Simulation summary

In the lab, CO2 (Pa-3) at ambient pressure shows a volume of 14.82 Å³/atom (150 K, diffraction). With r²SCAN+D4, we obtain for orthorhombic carbon dioxide (Pnma) (at p = 3 GPa) a cell volume per atom of 11.6 Å³/atom.
With DFT-PBEsol, we obtain for trigonal zirconium platinum nickel silicide (Zr3Pt2NiSi3) (P3m1) (with the lattice vectors of Ti3Pt2NiSi3) a compression modulus of 269 GPa.
With MACE-MPA-0 (machine-learned potential), we obtain for cubic Mn4Rh4CuIr3Si4 (P-43m) a polycrystalline longitudinal elastic wave velocity vl of 4.879 km/s, a S-wave velocity of the polycrystalline material of 1.786 km/s and a Debye temperature (elastic) of 254.5 K.
With vdW-DF-C09, we obtain for alpha-Ta2C (P-3m1) a DOS near EF (about ±0.2 eV) of 0.245 states/eV per atom.